Crystal  Symmetry  Case  Functional  Calculated band gap [eV]  measured
NaSb  P2₁/c, monoclinic  -2.4% (100) biaxial strain  r²SCAN  0.6  unstrained NaSb (P21/c): band gap = 0.82 eV
CoNi₇Ge₄Si₄  Pm, monoclinic  -1% (010) biaxial strain  GGA-PBEsol  0.0  -
Ba₃Ti₂SnO₉  Cmmm, orthorhombic  [010]–[100] shear strain: +1.12%  r²SCAN  2.7  -
Sn4WS2Se8  P3m1  -  HSE  0.0  -
Ba₃ZnP₂Se  P4/mmm, tetragonal  -  HSE06@PBE  1.0  -
Fe₂IrPd₃Ni₂  Pmmm, orthorhombic  -  AM05  0.0  -
AlF3  Pm-3m  -2% biaxial strain in the (001) plane  WC  7.8  unstrained AlF3 (R-3c): band gap = 11.0 eV (approximate value)
CsKMgSe₂  P-4m2, tetragonal  fixed CsKMgTe₂ cell  PBE0@PBE  2.5  -
HfSnO₄  Cmmm, orthorhombic  -  GW (G0W0@PBE)  4.0  -
MgZn₂O₃  Imm2, orthorhombic  -  MS2  1.5  MgZn2O3 (alloy, P63mc): band gap = 3.99 eV (film, optical transmission)
PtAg  P63/mmc  -  DFT-LDA  0.0  -
ordered Hf₀.₅Ti₀.₅O₂  P-4m2, tetragonal  -  GGA-PBE  2.4  Hf0.5Ti0.5O2 (orthorhombic, Pbcn): optical gap = 3.42 eV (nanostructure, nanocrystalline sputtered film, allowed indirect transition, optical transmission)
YPdSn  F-43m, cubic  -  r²SCAN+rVV10  0.0  -
VFeP₂S₆  C2, monoclinic  -  r²SCANh  2.1  -
ordered Sn₀.₆₂₅Ge₀.₃₇₅O  Cm, monoclinic  -  HSE06@PBE  1.4  -
TiSiO4  F-43m  at 5 GPa  B3LYP  6.3  -